DFT results

AlCo in P4/mmm / optB88-vdW / V/N 11.7 Å3/atom
GaAlSbAs in I212121 / PBE / V/N 26.7 Å3/atom
GeBi2SeTe3 in R3m / vdW-DF-C09 / V/N 31.0 Å3/atom
elpasolite Cs2NaScF6 in Fm-3m / revPBE / V/N 19.1 Å3/atom
Ru3Ga in I4/mmm / r2SCAN / V/N 13.7 Å3/atom
MgZn3O4 in Pm-3m / SevenNet-0 (machine-learned potential) / V/N 10.1 Å3/atom
TaW in Pm / PBE / V/N 17.0 Å3/atom
HfZrGe4Si2O16 in C2/m / SevenNet-l3i5 (machine-learned potential) / V/N 10.0 Å3/atom
MoO3-II in P21/m / rev-vdW-DF2 / V/N 12.8 Å3/atom [lab value: MoO3 (Pnma): volume 12.69 Å³/atom (diffraction)]
FeGaF5 in C2/m / LDA / V/N 12.2 Å3/atom
M'-DyTaO4 / MACE-MPA-0 (machine-learned potential) (remark: not the ground state) / V/N 12.6 Å3/atom [lab value: volume 12.36 Å³/atom (diffraction)]
Mg3CdO4 in Pm / PW91 / V/N 13.5 Å3/atom